Simulation summary

Crystal, Symmetry, Theory, Result, measured
tetragonal K2ZnNiF6, "P4/mmm, #123", "r2SCAN linear response, Monte Carlo", linear-response Néel temperature TN 55 K, -
monoclinic RbBe2F5, "C2, #5", DFT-r2SCAN, enthalpy of formation -3.44 eV atom⁻¹, -
RbIO4, I41/a, DFT-r2SCAN, atomic volume 19.1 Å³ per atom, volume 19.04 Å³/atom (diffraction)
α-YSF, "P4/nmm, #129", DFT-r2SCAN, total magnetic moment per atom 0.00 μB per atom, -
orthorhombic CaScNi3Si4, "Cmcm, #63", DFT-r2SCAN, density ρ 4.63 g/cm³; energy relative to competing phases 12 meV/atom; cohesion energy 5.01 eV atom⁻¹; DOS(EF) 0.37 per eV per atom, -
orthorhombic GdAu2, "Fddd, #70", DFT-r2SCAN, enthalpy of formation -0.82 eV atom⁻¹, -
rhombohedral KLuS2, "R-3m, #166", r2SCAN+rVV10, enthalpy of formation -2.16 eV atom⁻¹, -
LaTiN2F, Imm2, r2SCANh, atomic volume 13.0 Å³ per atom, -
Rb2AgFeCl6, R-3m, r2SCAN+rVV10, largest atomic magnetic moment 3.94 μ_B; magnetic polarization J 0.00 T; energy by which FM order is favored over the best competing order -32 meV per magnetic atom, -
monoclinic Fe(OH)3, "Cc, #9", r2SCAN+rVV10, atomic volume 7.4 Å³ per atom, -
orthorhombic CsCdAuS2, "Cmme, #67", DFT-HSE06, total magnetic moment per atom 0.00 μB per atom, -
Au3In, P63/mmc, DFT-r2SCAN, density ρ 15.88 g/cm³; cohesion energy 3.30 eV atom⁻¹; DOS(EF) 0.33 per eV per atom, -
cubic Ti4Co7Si4, "P-43m, #215", DFT-r2SCAN, atomic volume 12.1 Å³ per atom, -
orthorhombic IrIn4, "Cmmm, #65", DFT-r2SCAN, atomic volume 23.0 Å³ per atom, -
LiBiF4, Pmmn, DFT-HSE06, atomic volume 13.4 Å³ per atom, LiBiF4 (I41/a): volume 13.25 Å³/atom (diffraction)
C2NS2Cl3, P21/m, r2SCAN+rVV10, total magnetic moment per atom 0.00 μB per atom, -